Simulation summary

[G0W0@r2SCAN] orthorhombic BaPr2Lu2O7 (Cmc21, No. 36), against: Si (remark: 4f levels left out): calculated G0W0 band gap = 6.13 eV
[r2SCAN] Y3TaO7 (Cmcm): atomic volume = 13 Å3/atom; vs experiment: Y3TaO7 (C2221): volume = 13.17 Å³/atom (diffraction)
[r2SCAN] TiV2Mn2 (I4/mmm), (103) surface: surface energy per unit area = 2.4 J/m2
[r2SCAN] orthorhombic In4Ga2O9(100) (Cmcm, No. 63): surface energy per unit area = 1.4 J/m2
[r2SCAN] monoclinic Ba6Ir5Te16 (C2/m, No. 12): mass per unit volume = 7.08 g/cc, E_hull (compound itself excluded from the hull) = 111 meV atom⁻¹, cohesive energy Ec = 4.14 eV/atom, D(EF) = 0.43 per eV per atom
[r2SCAN+rVV10] orthorhombic CdBe3Se4(010) (Pna21, No. 33): surface energy per unit area = 0.6 J/m2
[r2SCAN] tetragonal La2ZnSiN4(101) (I-4, No. 82) (remark: perhaps lowered by a distortion): surface energy per unit area = 0.9 J/m2
[RPBE] tetragonal Ta9Au2(001) (I4/mmm, No. 139): CO adsorption energy using the revised PBE functional of Hammer, Hansen and Nørskov = -0.37 eV
[r2SCAN+U] triclinic Sr5Ni8Co10O36 (P-1, No. 2): net spin moment = 0.0 μ_B/atom
[the study of adsorption in HSE06+D4 (starting from r2SCAN's structures)] rhombohedral NbVC2(10-14) (R-3m, No. 166): H adsorption energy (HSE06+D4) = 0.01 eV
[r2SCAN+rVV10] monoclinic CdP6ON10 (C2/m, No. 12): atomic volume = 11 Å3/atom
[r2SCAN+rVV10] ScZr3C3 (P2/m): mass per unit volume = 5.65 g/cc, E_hull (compound itself excluded from the hull) = 24 meV atom⁻¹, cohesive energy Ec = 7.36 eV/atom, D(EF) = 0.25 per eV per atom
[r2SCAN+U] CaMn2O4 (P-6): mass per unit volume = 4.57 g/cc, E_hull (compound itself excluded from the hull) = 98 meV atom⁻¹; vs experiment: CaMn2O4 (marokite, Pbcm): density = 4.64 g/cm³ (single crystal)
[the study of a defect (r2SCAN+rVV10, against HSE06's band edges, with one trapped carrier's self-interaction removed)] Cd2ZnBeS4 (I-4), Na on Cd's site: energy of formation of the defect with the Fermi energy at the gap centre, in the growth limit that favours it = 0.25 eV
[HSE06] ScRhTe (F-43m): calculated Eg (direct) = 1.07 eV, calculated electronic band gap Eg with SOC included = 0.98 eV
[r2SCAN] orthorhombic Ni3Pt7B(001) (Cmcm, No. 63), slab: large: r²SCAN adsorption energy of H2O = -0.45 eV
[r2SCAN] trigonal Na2Zr6O6N3 (P-31m, No. 162): net spin moment = 0.0 μ_B/atom
[r2SCAN] Re2O7 (P21/m), (100) surface: surface energy per unit area = 0.1 J/m2
[the study of doping limits (r2SCAN+rVV10, against HSE06's band edges)] rhombohedral In2Se3 (R3m, No. 160): p-type pinning level E_pin − E_VBM = 0.25 eV
[r2SCANh] Cu15Zn8InSi8Te16S16 (P1): calculated electronic band gap Eg with SOC included = 1.26 eV, mass per unit volume = 5.09 g/cc, E_hull (compound itself excluded from the hull) = 81 meV atom⁻¹
[r2SCAN] tetragonal CoNiSi4(101) (P4/mmm, No. 123) (remark: on (101), O next to Si, H to Ni): energy barrier for H2O dissociation from the molecularly adsorbed state (r²SCAN) = 0.45 eV, energy barrier for dissociating gaseous H2O on the surface (r²SCAN) = 0.23 eV, r2SCAN saddle-point energy for H2O dissociation = 0.23 eV
[r2SCAN+rVV10] orthorhombic SiO2(021) (Cmc21, No. 36) (remark: may be polar): surface energy per unit area = 1.6 J/m2; vs experiment: SiO2 (phase not stated): mean surface energy = 0.307 J/m² (silica)
[derived from a search for surface states (r2SCAN+rVV10)] ZnBeTe2 (Pna21) (remark: may differ on a face or cut of like energy): surface-to-bulk band gap ratio (semilocal DFT) = 96 %
[BEEF-vdW, on RPBE's structures] Rh2GeAs (Pmn21), (101) surface, slab: large: energy of adsorption Ead of hydrogen at the BEEF-vdW level = -0.08 eV, energy of adsorption Ead of sulfur at the BEEF-vdW level = -0.51 eV, ΔE_H* − ΔE_S* from BEEF-vdW = 0.43 eV
[HSE06] anatase HfO2 (I41/amd): calculated Eg (direct) = 6.39 eV; vs experiment: HfO2 (monoclinic, P21/c): smallest direct gap = 5.61 eV (powder, 300 K, diffuse reflectance)
[r2SCAN] triclinic ZnTaO3 (P-1, No. 2): net spin moment = 0.0 μ_B/atom
[HSE06] orthorhombic BaB2O4 (Aea2, No. 41): calculated energy band gap = 6.6 eV; vs experiment: BaB2O4 (β, R3c): band gap = 6.24 eV (single crystal, 298 K, indirect, optical absorption edge)
[r2SCAN+U] Ba2BiCuO6 (Fm-3m): elastic shear modulus = 75 GPa, E = 188 GPa
[r2SCAN] NaLi3Mg4Sb4O16 (I-42d): net spin moment = 0.0 μ_B/atom
[r2SCAN] monoclinic Ni7Pd3 (C2/m, No. 12): E_f = 0.0 eV/atom
[G0W0@r2SCAN] CaHgF4 (P4/mmm), start: r²SCAN: minimum direct G0W0 band gap (r2SCAN starting point) = 5.87 eV, G₀W₀/r²SCAN gap difference Eg(direct) − Eg(fundamental) = 0.11 eV
[BEEF-vdW, on RPBE's structures] FeSi-type RuSi(100) (P213, No. 198): energy of adsorption Ead of hydrogen at the BEEF-vdW level = -0.17 eV